Computed values

BaAs in P6₃/mmc by PBEsol => formation energy -0.99 eV per atom
Cd₃HgS₂Se₂ in R3m by Stillinger-Weber (force field) => volume 26.3 Å³ per atom
KBaP in F4̄3m by HSE06 => volume 37.0 Å³ per atom
Ge₄RuCo₄Ni in P4/mmm by PET-OMat-S (machine-learned potential) => elastic constant C44 12.99 GPa, Poisson's ratio (Hill average) 0.419, longitudinal speed of sound in a polycrystal 4.685 km/s, transverse speed of sound in a polycrystal 1.753 km/s, elastic Debye temperature 255.7 K
MnAu₂Ag₆ in P1̄ by PBEsol+DMFT => computed band gap 0.00 eV
IrRh₂CoAl₄ in R3̄m by GAM => density of states within about 0.2 eV of the Fermi level 0.413 states/eV per atom
Ba2TaMoO6 in Fm-3m, at 10 GPa by r2SCAN => density of states within about 0.2 eV of the Fermi level 0.401 states/eV per atom
CrZn in P4/mmm by r2SCAN (remark: not the ground state; doubtful) => density of states within about 0.2 eV of the Fermi level 0.683 states/eV per atom, mean Fermi velocity 3.767 10⁵ m/s
wolframite-type scandium orthotantalate, -1.2% strain applied along the [010] axis by r2SCAN => energy relative to the unstrained cell 1.058 meV/atom, uniaxial stress, positive in tension -2.142 GPa
In2GaS in Cmcm, -3% biaxial strain in the (010) plane by r2SCAN (remark: doubtful) => energy relative to the unstrained cell 10.16 meV/atom
Rb₂SrSn₂Se₄ in C2/m, cell parameters taken from Rb₂SrSn₂S₄ by PBEsol => electron effective mass 0.26 electron masses
BaMgIn₃ in I4̄m2, -0.75% strain applied along the [100] axis by HSE06 => computed band gap 0.00 eV
Ag₂Cu₇ in P3̄1m, cell parameters taken from Ni₂Cu₇ by PBEsol+SOC => density of states within about 0.2 eV of the Fermi level 0.258 states/eV per atom
MgHgZnCdS4 in Cm by HSE06 => volume 23.4 Å³ per atom
Ge₂Si₅C₅Sn₂ in R3m by PBEsol => density of states within about 0.4 eV of the Fermi level 0.144 states/eV per atom
Mn₂Ni₃ in R3̄m, -3.6% (101̄0) biaxial strain, out-of-plane dimension fixed by MEAM (force field) => energy relative to the unstrained cell 38.95 meV/atom, mean in-plane stress, positive in tension -16.59 GPa
AcFeO₆Br in P312, cell parameters taken from AcFeO₆I by HSE06 (remark: doubtful) => magnetic moment 0.22 μB per atom
Cs2MoI3Br3 in P-3m1, -1% biaxial strain in the (0001) plane by HSEsol => magnetic moment 0.22 μB per atom
TaV₂C₂ in R3̄m by r²SCAN+rVV10 => density of states within about 0.2 eV of the Fermi level 0.495 states/eV per atom
KGdO₂ in R3̄m by MS-PBEl => volume 17.1 Å³ per atom
AgSbS2 in Pnma by PBEsol => volume 22.6 Å³ per atom; vs observed: AgSbS2 (C2/c): volume 23.17 Å³/atom (diffraction)
FeNb₂S₆ in Cm, -1.6% strain applied along the [010] axis by HSE06+D3 => volume 18.0 Å³ per atom
Sr3Mg2Ag2As4 in P-3m1 by PET-OMat-S+D3(BJ) (machine-learned potential) => lowest optical phonon at the zone centre (negative if imaginary) 49.92 cm⁻¹
Nb₂MoWS₁₀ in P4̄m2 by PET-OMAD-S (machine-learned potential) => shear modulus (Hill average) 19.46 GPa, Young's modulus (Hill average) 51.90 GPa, elastic constant C11 89.71 GPa, elastic constant C12 35.70 GPa, elastic constant C13 34.91 GPa, elastic constant C33 78.12 GPa
NaRuFeP₂ in I4̄m2 by PET-OMat-S (machine-learned potential) => volume 14.9 Å³ per atom
Pt₄In₃Ge in I4/mmm by PBEsol => density 14.55 g/cm³, mean distance to the nearest neighbour 2.792 Å, lattice constant a 4.622 Å, lattice constant c 12.79 Å, mean distance from the Ge site to its 8 nearest neighbours 2.782 Å
Ba2Pd2Ag in C2/c by MACE-MPA-0 (machine-learned potential) => bulk modulus 41 GPa
CrH₃ (chromium(III) hydride) in Pm3̄m by MACE-MPA-0 (machine-learned potential) => shear modulus (Hill average) 110.8 GPa, Young's modulus (Hill average) 257.5 GPa, elastic constant C11 300.8 GPa, elastic constant C12 40.06 GPa, elastic constant C44 99.39 GPa, Poisson's ratio (Hill average) 0.162
Ta₂NbMoSe₈ in Pmm2 by rev-vdW-DF2 => volume 21.7 Å³ per atom
Fe₃Pd in P2/m by BEEF-vdW => lowest optical phonon at the zone centre (negative if imaginary) 96.98 cm⁻¹
Ni₇PdAl₄ in Pm by r2SCAN => mean distance from the Pd site to its 12 nearest neighbours 2.591 Å
AgTiSnS₄ in Imma, +2% strain applied along the [001] axis by PBEsol => volume 20.7 Å³ per atom